{"formula": "Si6Sn2CGe3", "sg": "No. 42", "xc": "HSE12s", "calculated band gap [eV]": 0.33}
{"formula": "CdCN2", "sg": "No. 119", "xc": "TM", "volume per atom [Å³ per atom]": 16.8, "experimental value": "CdCN2 (R-3m): volume 13.10 Å³/atom (diffraction)"}
{"formula": "VGa", "sg": "Cmcm", "xc": "GAM", "frequency of the lowest Γ-point optical mode (negative values denote imaginary frequencies) [cm^-1]": 50.35}
{"formula": "La3YLu2Se3S3", "sg": "No. 8", "xc": "BEEF-vdW", "volume per atom [Å³ per atom]": 24.5}
{"formula": "CrB-type YGe", "xc": "r2SCAN+SOC", "average DOS within approximately ±0.2 eV of the Fermi level [states/eV per atom]": 0.456, "Fermi velocity averaged over the Fermi surface [10⁵ m/s]": 5.001}
{"formula": "NiAu7", "sg": "No. 225", "xc": "OFR2", "calculated band gap [eV]": 0.00}
{"formula": "Hf3TaPd2", "sg": "No. 99", "xc": "LDA", "remark": "doubtful: the result may owe much to the strain of another method's geometry", "average DOS within approximately ±0.2 eV of the Fermi level [states/eV per atom]": 0.599}
{"formula": "Hf3ZrCN3", "sg": "Pmm2", "xc": "optB88-vdW", "volume per atom [Å³ per atom]": 12.0}
{"formula": "Ba10CaLa", "sg": "No. 139", "xc": "mBEEF", "average DOS within approximately ±0.4 eV of the Fermi level [states/eV per atom]": 1.552}
{"formula": "CrMn2Ga", "sg": "No. 225", "case": "+1.2% (001) biaxial strain", "xc": "GGA-PBEsol", "remark": "doubtful", "frequency of the lowest Γ-point optical mode (negative values denote imaginary frequencies) [cm^-1]": 118.4}
{"formula": "Ti3InC2", "sg": "P63/mmc", "xc": "PET-MAD-S 1.6 (machine-learned potential)", "formation enthalpy [eV per atom]": -0.93}
{"formula": "PbHgTe2", "sg": "No. 31", "case": "at 1 GPa", "xc": "GGA-PBEsol", "frequency of the lowest Γ-point optical mode (negative values denote imaginary frequencies) [cm^-1]": 19.83}